formula & space group & system & functional & cell volume per atom [Å³ per atom] & lab value \\
\hline
Si₂CGe & R3m & - & PBEsol & 14.8 & - \\
MgZn₂Se₃ & Immm & - & MACE-MPA-0 (machine-learned potential) & 19.8 & - \\
B32 LiZn & - & - & r2SCAN & 14.2 & volume = 15.14 Å³/atom (diffraction) \\
Ti₃Se₂O₄ & C2 & +1.5% biaxial strain parallel to (001) & PBE & 25.6 & - \\
Sb8Te9 & R-3m & -1% uniaxial strain along [11-20] & revPBE+D3(BJ) & 30.7 & unstrained Sb8Te9 (R-3m): volume = 31.85 Å³/atom (293 K, diffraction) \\
CdZnSe₂ & R3m & - & Stillinger-Weber (force field) & 25.1 & - \\
HfTi₄N₅ & I4/m & -3% biaxial strain parallel to (100) & GFN1-xTB (tight binding) & 9.0 & - \\
CaLa₂FeO₆ & R3̄ & uniaxial strain ε = +1% along [0001] & PBEsol & 12.7 & - \\